Simulation summary

Mo₂N₃Ti (P6̄m2)
functional: DFT (PBE)
density of states within about 0.2 eV of the Fermi level: 0.366 states/eV per atom

CrGe₂Si₂W (Amm2), (001) plane strained biaxially by +3%
functional: r2SCAN+SOC
remark: doubtful
density of states within about 0.2 eV of the Fermi level: 0.116 states/eV per atom

As₂BaCuRu (I4̄m2)
functional: DFT (PBEsol)
density of states within about 0.2 eV of the Fermi level: 0.729 states/eV per atom

Se₂Te₂Zr₅ (C2/m)
functional: r2SCAN meta-GGA
density of states within about 0.2 eV of the Fermi level: 0.542 states/eV per atom

InNaO (P4/mmm)
functional: DFT (PBE)
density of states within about 0.2 eV of the Fermi level: 0.227 states/eV per atom

Ga2AlInAsBi3 (Cm)
functional: DFT-LDA
remark: doubtful
density of states within about 0.2 eV of the Fermi level: 0.070 states/eV per atom

CrMoP₄Ta₂ (P3m1)
functional: DFT (PBEsol)
density of states within about 0.2 eV of the Fermi level: 0.524 states/eV per atom

AlB₂Fe₂ (Cmmm), (100) plane strained biaxially by +0.5%
functional: DFT (PBE)
density of states within about 0.2 eV of the Fermi level: 0.380 states/eV per atom
spin polarisation near the Fermi level: -5.94 %
largest spin moment on one atom: 1.375 μB
energy relative to the unstrained cell: 0.508 meV/atom
mean in-plane stress, positive in tension: 1.947 GPa
expt.: unstrained AlB2Fe2 (Cmmm): ordered moment = 1.22 μB (for Fe, 5 K, SQUID saturation magnetization per Fe atom)

Al₂CoLa (Cmmm)
functional: revTPSS
density of states within about 0.2 eV of the Fermi level: 0.959 states/eV per atom

CoNiRu (C2/m), uniaxial [010] strain of +1.5%
functional: r2SCAN meta-GGA
density of states within about 0.2 eV of the Fermi level: 1.121 states/eV per atom
spin polarisation near the Fermi level: -29.82 %
largest spin moment on one atom: 1.957 μB

AgZn (P4/mmm)
functional: r2SCAN meta-GGA
density of states within about 0.2 eV of the Fermi level: 0.233 states/eV per atom
mean Fermi velocity: 15.14 10⁵ m/s

Ni3Cu3Sn2 (Pm), -1% uniaxial strain along [100]
functional: DFT-LDA
density of states within about 0.2 eV of the Fermi level: 0.451 states/eV per atom
energy relative to the unstrained cell: 0.380 meV/atom
uniaxial stress, positive in tension: -0.793 GPa